First-principles data

According to r²SCAN+rVV10, trigonal Co₂BiRbO₆ (P312) (spin-unpolarized) has a bulk elastic modulus of 70 GPa.
According to DFT (PBE), cubic AuCuMgGd (F4̄3m) has a bulk elastic modulus of 73 GPa.
At the r2SCAN meta-GGA level, BaAg2 (P6/mmm) shows a bulk elastic modulus of 37 GPa.
At the r2SCAN meta-GGA level, CrB3C (Pmn21) shows a bulk elastic modulus of 286 GPa.
According to r2SCAN meta-GGA, hexagonal BiAgBa (P6₃/mmc) has a bulk elastic modulus of 38 GPa.
According to r²SCAN+rVV10, RbNaB2O4 (P21/m) has a bulk elastic modulus of 44 GPa.
At the r2SCAN meta-GGA level, hexagonal Ni₂As (P6̄2m) shows a bulk elastic modulus of 176 GPa.
According to r2SCAN meta-GGA, antiperovskite CdNi₃C has a bulk elastic modulus of 203 GPa.
At the DFT (PBE) level, orthorhombic Ir₂EuB₂ (Fddd) shows a bulk elastic modulus of 177 GPa.
According to r2SCAN meta-GGA, 1T-MnLi₂O₂ has a bulk elastic modulus of 116 GPa.
As measured, HoB4 (P4/mbm) has a bulk modulus of 177.7 GPa (powder, 295 K, diamond-cell XRD to 10 GPa). At the DFT (PBE) level, HoB4 (P4/mbm) shows a bulk elastic modulus of 181 GPa.
At the r2SCAN meta-GGA level, monoclinic Li₄SeO₅ (C2/c) shows a bulk elastic modulus of 75 GPa.
At the r2SCAN meta-GGA level, tetragonal TlLi₂Br₂Cl (P4̄m2) shows a bulk elastic modulus of 24 GPa.
At the r2SCAN meta-GGA level, orthorhombic VCaO₃ (Pnma) shows a bulk elastic modulus of 92 GPa.
According to r2SCAN meta-GGA, tetragonal AlLaCaO₄ (I4mm) has a bulk elastic modulus of 169 GPa.
According to r2SCAN meta-GGA, cubic OsTaGe (F4̄3m) has a bulk elastic modulus of 208 GPa.